DFT results

Within DFT (r2SCAN), Zn3Ga7Ge3N13 (P63) is found to have a bulk modulus B of 187 GPa.
Within DFT (r2SCAN), the (110) facet of PtTa (P4/nmm) is found to have a work function φ of 4.76 eV.
Within DFT (r2SCAN), Ni2Si3P3 (R-3) is found to have a net spin moment of 0.00 μB per atom.
MgSrSbCl (P63mc) was studied in HSE06 with spin-orbit coupling where it matters, averaged at 300 K, over all directions, where its average hole effective mass (HSE06) equals 0.42 m0.
Pd2Ca2Sb (P4/mbm) was studied in DFT (r2SCAN), where its net spin moment equals 0.00 μB per atom.
The (0001) surface of CsPd3 (R-3) was studied in DFT (r2SCAN), where its E_surf equals 0.23 J/m^2.
RbKNaTlF6 (P21) was studied in DFT (r2SCAN), where its cell volume per atom equals 17.7 A^3/atom.
Within r²SCAN+rVV10, TeO3 (P21/m) is found to have a formation energy from the elements of -1.00 eV/atom. Experimentally, TeO3 (R-3c) has a formation enthalpy of -348 kJ/mol (298 K).
Within DFT (r2SCAN), the (114) surface of TiFeSb (P42/mmc) is found to have an E_surf of 1.36 J/m^2.
Within HSE06 with spin-orbit coupling, VAuO3 (Pbcm) is found to have a theoretical VBM–CBM gap of 0.95 eV.
Within r²SCAN+rVV10, π-SnS (P213) is found to have a cell volume per atom of 25.1 A^3/atom. In experiments on SnS (Pnma), the volume is 24.19 Å³/atom (diffraction).
Within hybrid DFT (HSE06), AlMg2NaTe4 (Pc) is found to have a theoretical VBM–CBM gap of 2.85 eV.
Within r²SCAN+rVV10, BeZn2Te3 (Cc) is found to have a formation energy from the elements of -0.50 eV/atom.
Within r²SCAN+U+rVV10, NiBa3O4 (R-3) is found to have a ρ_calc of 6.08 g/cm³ and a signed distance to the hull of all other phases (positive above) of 34 meV per atom.
Within DFT (r2SCAN), MoNa2O4 (R-3) is found to have a stabilization energy due to electron self-trapping of 1.05 eV, an electron polaron level depth (E_CBM − ε_pol) of 2.28 eV and a Mo-centered electron polaron level depth of 2.28 eV.
Within DFT (r2SCAN), wurtzite MgTe (P63mc) is found to have a cell volume per atom of 33.8 A^3/atom. Experiment gives it a volume of 32.42 Å³/atom (diffraction).
MnFeVSb2P6O24 (R3) was studied in r²SCAN+U, where its bulk modulus B equals 74 GPa.
CoFeMn (P21/m) was studied in DFT (r2SCAN), where its bulk modulus B equals 151 GPa.
ScBeB3O7 (C2221) was studied in hybrid DFT (HSE06), where its formation energy from the elements equals -2.82 eV/atom.
The (0001) facet of trigonal GeSb4Te7 was studied in band alignment in G0W0 (on r²SCAN's bands), where its E_vac − E_VBM at the G0W0 level equals 5.12 eV and its depth of the G0W0 conduction band minimum below the vacuum level at the most stable surface equals 4.54 eV.
Within DFT (r2SCAN), ordered TiGe1.5Si0.5 (Pmma) is found to have an average energy of a set of vacancies of 0.56 eV.
Within DFT (r2SCAN), TlCd2O5B (P2/m) is found to have a cell volume per atom of 12.8 A^3/atom.
V3Ni9Cu2 (Cmmm) was studied in DFT (r2SCAN), where its cell volume per atom equals 11.0 A^3/atom.
L12 Ni3Ge was studied in r²SCAN+rVV10, where its bulk modulus B equals 223 GPa.
Within DFT (r2SCAN), VNbO5 (P4/n) is found to have a ρ_calc of 4.03 g/cm³, a signed distance to the hull of all other phases (positive above) of 7 meV per atom and a cohesive energy of 6.33 eV/atom.
TaTiZrLiC2S2 (R3m) was studied in DFT (r2SCAN), where its formation energy from the elements equals -1.29 eV/atom.
The (0001) facet of GaTa3C2 (P63/mmc) was studied in DFT (r2SCAN) (remark: on the Ta side of (0001), next to Ta), where its dissociative chemisorption energy of H2O with fragments on neighbouring sites at the r²SCAN level equals -3.32 eV.
Within r²SCAN with the RPA's correction, Al2TaTi (I4/mmm) is found to have an average E_f of a set of vacancies after RPA correction of 2.08 eV.
PtPd3Rb8Ge4O16 (P-4) was studied in DFT (r2SCAN), where its theoretical VBM–CBM gap equals 0.43 eV.
Within hybrid DFT (HSE06), CrTi4TaO12 (Cmmm) is found to have a cell volume per atom of 10.5 A^3/atom.
Within r²SCAN+rVV10, GeAs2O7 (P1) is found to have a CB to CB+1 separation ΔE at the CBM k-point of 2.53 eV, a minimum VB1–VB2 splitting over states near the VBM of 0.02 eV, a mh* along the lightest direction of 3.20 m0, a mh* along the heaviest direction of 24.25 m0, a splitting between the spin-up and spin-down valence band maxima of 0.00 eV and a vertical energy spacing from the valence band edge to the next band below of 0.26 eV.
Within RPBE, the (010) surface of La2SnBi (Cmcm) is found to have a RPBE molecular adsorption energy of N2 of -0.14 eV.